crystal, symmetry, case, theory, result, expt.
Au₂WNb, "Pmmm, #47", -, PBEsol, bulk modulus B 231 GPa, -
SrHfO3, R-3, "+2% biaxial strain in the (0001) plane, other dimensions held", PBEsol, static dielectric constant κ 15, "unstrained SrHfO3 (Pnma): static permittivity 31 (ceramic, at 1 MHz)"
chalcopyrite InLiTe₂, -, -, HSE06, largest normal-mode wavenumber at the simulation cell's Brillouin-zone center 315.3 cm⁻¹, -
NbTiHf₂N₄, "P2/m, #10", -, optB86b-vdW, theoretical Eg 0.0 eV, -
ordered In₀.₂Ga₀.₈P₀.₈Sb₀.₂, "R3m, #160", -, PBEsol, bulk modulus B 71 GPa, -
La₃Si₂N₃O₄, "I4̄m2, #119", -, MACE-MPA-0 (machine-learned potential), elastic stiffness coefficient c44 119.3 GPa; Poisson's ratio (Voigt–Reuss–Hill average) 0.261; longitudinal wave velocity of the polycrystalline aggregate 6.821 km/s; polycrystalline transverse sound velocity 3.882 km/s; Debye temperature from elastic constants 560.5 K, -
AlCuMn, "P4/nmm, #129", -, LDA (VWN), mean density of states in a window of roughly ±0.2 eV centred on EF 0.650 states/eV per atom, -
Ga₂ZnO₄, "Imma, #74", -, PBEsol, one-third of the trace of the high-frequency dielectric tensor 4.478; static refractive index n(0) averaged over directions 2.116, "Ga2ZnO4 (Fd-3m): electronic permittivity 3.78 (single crystal, infrared ellipsometry); Ga2ZnO4 (spinel, Fd-3m): refractive index 1.948 (single crystal, at 600 nm, ellipsometry)"
Na2AlGaSe4, I-4, -, MS2, theoretical Eg 2.8 eV, -
CdBaOSe, "P6₃mc, #186", -0.75% (0001) biaxial strain, r2SCAN, lattice parameter a 4.276 Å; c-axis length 12.78 Å; ρ 5.657 g/cc; mean nearest-neighbor separation 2.375 Å; shortest Cd–X distance (X in the first shell) 2.126 Å; longest Cd–neighbour distance in the first coordination sphere 2.126 Å, -
Zr2VN, Immm, -, HSE06, mean density of states in a window of roughly ±0.2 eV centred on EF 0.735 states/eV per atom; average Fermi velocity 2.772 10⁵ m/s, -
KBrCl₂, "P6₃/mmc, #194", -, LDA, formation energy per atom -1.3 eV atom⁻¹, -